[revPBE+D3(BJ)] AgAlSSe [R3m], +3% biaxial strain in the (0001) plane: min. optical phonon freq. at Γ (imag. as negative) = 39.27 cm⁻¹
[MACE-MPA-0 (machine-learned potential)] orthorhombic ordered PbTi0.5Zr0.5O3 [Pmm2] (remark: doubtful: it relaxed to a cell whose proportions differ from the given one's by over 8%; without LO-TO splitting): top zone-centre optical mode = 739 cm⁻¹
[GGA-PBEsol] orthorhombic ordered Zr0.25Ti0.75O2 [C222], -1.5% [001] uniaxial strain (remark: doubtful): mh* (harmonic average over directions) = 2.425 m_0
[Stillinger-Weber (force field)] trigonal ordered Hg0.5Zn0.5S [P3m1]: elastic stiffness coefficient c44 = 22.89 GPa, Hill-averaged Poisson ratio = 0.352, longitudinal sound velocity vl (polycrystalline) = 4.469 km s⁻¹, isotropic aggregate VS = 2.136 km s⁻¹, ΘD (elastic) = 253.9 K
[GGA-PBE] trigonal In2GaAs3 [P3m1], P3m1 configuration, 17% heteroatomic pairs: energy difference ΔE with respect to the P3m1 arrangement having 33% dissimilar-atom pairs = 0.018 meV atom⁻¹
[GGA-PBEsol] cubic FePd [Pm-3m] (remark: not the ground state): DOS within ~0.2 eV of EF = 1.468 states/eV per atom, average electron speed at the Fermi level = 2.757 10⁵ m/s, spin polarisation near the Fermi level = -84.63 %, maximum spin magnetic moment on a single atom = 3.037 Bohr magnetons, total-energy difference E − E_P3m1 = 56.01 meV atom⁻¹; vs measured: FePd (CuAuI type, P4/mmm): ordered moment 2.85 μB (for Fe)
[HSE] Ta2O5 [Pmmn], +0.75% biaxial strain in the (001) plane (remark: doubtful: it includes the strain energy of another functional's geometry): total energy per atom referenced to zero strain = 3.145 meV atom⁻¹
[GGA-PBEsol] SnSiO4 [Cmmm], +1.5% biaxial strain in the (010) plane: calculated minimum vertical band gap = 1.705 eV
[PBEsol0] cubic ordered Ga0.25Al0.75N [P-43m], +3.6% [001]/[110] shear strain: calculated minimum vertical band gap = 5.116 eV; vs measured: Ga0.25Al0.75N (alloy, wurtzite, P63mc): band gap 5.25 eV (film, 300 K, deep-UV photoluminescence)
[GGA-PBEsol] hexagonal Ti4HgPbC2 [P-6m2], ε_biax = -0.5% in the (11-20) plane: strain perpendicular to the (11-20) plane = 0.266 %
[GGA-PBE] SnGeO4 [P21/c]: atomic volume = 10.5 Å³ per atom
[r²SCAN] tetragonal Li2CdSnS4 [I-42m]: mh* (harmonic average over directions) = 0.631 m_0
[LDA] Bi5SbSeTe8, free-standing 2D crystal, uniaxially strained by +0.75% along a shortest lattice vector: calculated Eg = 0.70 eV
[PET-OMAD-S+D3(BJ) (machine-learned potential)] Hf2As2S [P-3m1] (remark: doubtful: it relaxed to a cell whose proportions differ from the given one's by over 8%): ΔHf = -0.86 eV per atom
[GGA-PBEsol] NaNbCl6, free-standing 2D crystal (remark: without LO-TO splitting): top zone-centre optical mode = 407 cm⁻¹
[GFN1-xTB (tight binding)] orthorhombic ordered W0.75Mo0.25Se2 [Pmm2], ε_biax = -1.5% in the (010) plane (remark: doubtful: it relaxed to a cell whose proportions differ from the given one's by over 8%): effective mass of electrons = 0.58 m_0
[optB88-vdW] θ-Al2O3, external pressure of 7.5 GPa: mh* (harmonic average over directions) = 3.528 m_0
[MACE-MPA-0 (machine-learned potential)] rhombohedral ordered Sn0.25Si0.25Ge0.5 [R-3m], ε_biax = +1.5% in the (0001) plane: atomic volume = 25.7 Å³ per atom
[rev-vdW-DF2] TaSn2S6 [P-3m1]: unit-cell parameter a = 3.575 Å, cell length c = 17.62 Å, crystallographic density Dx = 5.199 g/cc, mean nearest-neighbour (NN) spacing = 2.549 Å
[revPBE] monoclinic CoPtPd2Si4 [Pm], uniaxially strained by +1.5% along [001], zero transverse strain: DOS within ~0.2 eV of EF = 0.277 states/eV per atom
[MACE-MPA-0 (machine-learned potential)] CsSc2P2 [I4/mmm] (remark: doubtful: it relaxed to a cell whose proportions differ from the given one's by over 8%): atomic volume = 29.7 Å³ per atom
[vdW-DF-cx] trigonal AuSbSn2 [P-3m1]: ΔHf = 0.00 eV per atom
[GGA-PBEsol] RuCoPdNi [Pmmm], +1.5% biaxial strain in the (001) plane: DOS within ~0.2 eV of EF = 1.408 states/eV per atom, spin polarisation near the Fermi level = -20.91 %, maximum spin magnetic moment on a single atom = 1.884 Bohr magnetons
[GGA-PBEsol] TiN, ε_biax = +2% in the (001) plane: crystallographic density Dx = 5.353 g/cc, mean nearest-neighbour (NN) spacing = 2.085 Å, shortest N–X distance (X in the first shell) = 2.085 Å, first-shell N bond distance (max.) = 2.145 Å, strain perpendicular to the (001) plane = -0.851 %; vs measured: unstrained TiN (cubic, Fm-3m): density 5.4 g/cm³ (293 K)